DFT results

r²SCAN+rVV10 predicts that actinium dihydride in Fm-3m (spin polarization neglected) has a crystallographic density Dx of 7.42 g cm⁻³, a cohesive energy (E_coh) of 3.54 eV per atom and a DOS(EF) of 0.285 per eV per atom. Experimentally, AcH2 (fcc, Fm-3m) has a density of 8.35 g/cm³.
r²SCAN predicts that InTa4Se8 in R3m (remark: the magnetic order is undecided) has a largest local moment of 0.23 Bohr magnetons, a saturation magnetization of 0.04 T and an energetic preference for ferromagnetism over the lowest-lying alternative ordering of 0.0 meV per magnetic atom.
r²SCAN gives Pd2CsSi2 in I4/mmm a bulk modulus K of 33 GPa.
r²SCAN predicts that Ru2GaAl in Fm-3m has an E_f of -0.5 eV per atom.
HSE gives NaSbTe2 in R-3m a calculated band gap of 1.2 eV. In experiments on NaSbTe2 (alloy, Fm-3m), the band gap is 0.47 eV.
r²SCAN+rVV10 gives Sr3Bi3Ge3(OH)2Se9F in C2/m an E_f of -1.1 eV per atom.
r²SCAN gives Mo6CuLi11O24 in P1 an ε∞ (r2SCAN) of 2.98.
r²SCAN predicts that O at infinite dilution in NbTi7N8 in Fm-3m has a ΔH_sol(O on N site) of -3.90 eV, a solution energy of O on the N site at saturation of 0.27 eV and a ΔV per O-for-N substitution of 1.0 Å3.
r²SCAN gives HgVTaC in P-3m1 a crystallographic density Dx of 12.68 g cm⁻³, an E_compound − E_competing phases of 73 meV atom⁻¹, a cohesive energy (E_coh) of 5.58 eV per atom and a DOS(EF) of 0.43 per eV per atom.
r²SCAN+rVV10 gives Ga3ZnNaGeTe4 in P213 a shear elastic modulus of 24 GPa and a Young's modulus of elasticity of 61 GPa.
r²SCAN predicts that Ga3Sc2Lu3O12 garnet has a calculated band gap of 4.3 eV.
r²SCAN predicts that the (001) surface of Mn11Ge8 in Pnma has a workfunction of 4.2 eV.